MACE-MPA-0 (machine-learned potential) predicts that tetragonal calcium tin antimonide CaSn2Sb (P4/mmm, #123) has a volume of 27.7 Å³/atom.
PET-MAD-S 1.6 (machine-learned potential) gives rhombohedral magnesium zirconium fluoride MgZrF6 (R-3, #148) a volume of 14.7 Å³/atom.
r²SCAN+SOC predicts that SrYAuSe3 (Cmcm) has a volume of 25.4 Å³/atom.
PBEsol predicts that orthorhombic In3AlAs3Sb (Pmm2, #25) (external pressure of 1 GPa) has a volume of 27.7 Å³/atom.
PBEsol gives La2Ti2SiO9 (C2/m) a volume of 12.3 Å³/atom. Measurements on it find a volume of 12.42 Å³/atom (diffraction).
PBEsol gives C15 YNi2 a volume of 14.7 Å³/atom. In experiments on YNi2 (Fd-3m), the volume is 15.43 Å³/atom (diffraction).
HSE06 gives anatase-type ZrO2 (I41/amd) a volume of 14.3 Å³/atom. When ZrO2 (P21/c) is measured, the volume is 11.72 Å³/atom (diffraction).
r2SCAN predicts that orthorhombic Y4AsBiSb2 (Cmmm, #65) has a volume of 28.9 Å³/atom.
N12-SX gives SrMg2P2 (P-3m1) a volume of 22.7 Å³/atom.
HISS predicts that rhombohedral lead germanide PbGe3 (R3m, #160) has a volume of 26.5 Å³/atom.
MS-B86bl predicts that rhombohedral ordered Hg0.5Zn0.5Se (R3m, #160) has a volume of 26.5 Å³/atom.
HSE06 gives cubic Mg-Mn-Sn compound MgMn4Sn (F-43m, #216) a volume of 13.0 Å³/atom.
HSE06 gives CaInAlGe2 (P3m1) a volume of 23.5 Å³/atom.
rVV10 gives trigonal hafnium titanium telluride Hf2TiTe6 (P-3m1, #164) (-2% (0001) biaxial strain) a volume of 29.4 Å³/atom.
MEAM (force field) predicts that MoPt2 (Immm) (-0.5% uniaxial strain along [100]) has a volume of 14.9 Å³/atom. Experimentally, unstrained MoPt2 (Immm) has a volume of 15.06 Å³/atom (diffraction).
r2SCAN gives trigonal sodium strontium indium fluoride NaSrInF6 (P312, #149) (external pressure of 5 GPa) a volume of 14.6 Å³/atom.
PET-MAD-S 1.6 (machine-learned potential) gives rhombohedral lutetium scandium nitride LuScN2 (R3m, #160) a volume of 12.2 Å³/atom.
BEEF-vdW gives HfTi2GeO8 (Imm2) a volume of 11.1 Å³/atom.
PBEsol gives orthorhombic magnesium vanadium oxide Mg3V2O8 (Cmce, #64) (+0.5% (001) biaxial strain) a volume of 11.1 Å³/atom.
PBEsol predicts that orthorhombic potassium scandium hafnium oxide KScHf2O6 (Imm2, #44) has a volume of 12.6 Å³/atom.
r²SCAN+D3(BJ) gives CdSnO3 (R3c) a volume of 12.3 Å³/atom.
SevenNet-0+D3(BJ) (machine-learned potential) predicts that rhombohedral Pt3S4O2 (R3, #146) has a volume of 15.7 Å³/atom.
r²SCAN+rVV10 predicts that Sc6Cr2InS3 (C2/m) (remark: not the ground state) has a volume of 20.0 Å³/atom.
PBEsol predicts that monoclinic Zn-Al compound Zn3Al (C2/m, #12) (-2% (010) biaxial strain) (remark: doubtful: the k-mesh, or the interpolation on it, may be too coarse) has a volume of 14.7 Å³/atom.